First-principles data

SevenNet-0 (machine-learned potential) predicts that SrCd2As2 (No. 164) (uniaxial strain ∥ [0001]: +0.8%) (remark: without LO-TO splitting) has a highest-frequency Γ mode without LO–TO splitting of 151 cm-1.

PET-OMat-S (machine-learned potential) gives Ti2Pt6B (No. 225) (remark: without LO-TO splitting) a highest-frequency Γ mode without LO–TO splitting of 570 cm-1.

rVV10 gives CClN (No. 59) (at 4.5 GPa) (remark: without LO-TO splitting) a highest-frequency Γ mode without LO–TO splitting of 2237 cm-1. When CClN (Pmmn) at ambient pressure is measured, the highest zone-centre phonon is 2210 cm⁻¹ (polycrystal, 78 K, Raman).

PBEsol predicts that MoCoGaC (No. 186) (remark: without LO-TO splitting) has a highest-frequency Γ mode without LO–TO splitting of 655 cm-1.

r²SCAN gives rock-salt YN (Fm-3m) (remark: without LO-TO splitting) a highest-frequency Γ mode without LO–TO splitting of 205 cm-1.

PBEsol gives Ba4SSe3 (No. 65) (remark: without LO-TO splitting) a highest-frequency Γ mode without LO–TO splitting of 173 cm-1.

SevenNet-l3i5 (machine-learned potential) predicts that CaPd3Si2 (P6/mmm) (remark: without LO-TO splitting) has a highest-frequency Γ mode without LO–TO splitting of 356 cm-1.

PBEsol predicts that YSc2InN4 (No. 10) (remark: without LO-TO splitting) has a highest-frequency Γ mode without LO–TO splitting of 610 cm-1.

HSE06+D3 predicts that C3H12GaN (No. 160) (at 2 GPa) (remark: without LO-TO splitting) has a highest-frequency Γ mode without LO–TO splitting of 3160 cm-1.

PET-OMat-S (machine-learned potential) predicts that YReNi4 (F-43m) (remark: without LO-TO splitting) has a highest-frequency Γ mode without LO–TO splitting of 336 cm-1.

PET-OMat-S (machine-learned potential) gives Mg2ZrAg (I4/mmm) (remark: without LO-TO splitting) a highest-frequency Γ mode without LO–TO splitting of 269 cm-1.

PET-MAD-S 1.6 (machine-learned potential) gives Cu2HgSnSe4 (I-4) (remark: without LO-TO splitting) a highest-frequency Γ mode without LO–TO splitting of 204 cm-1.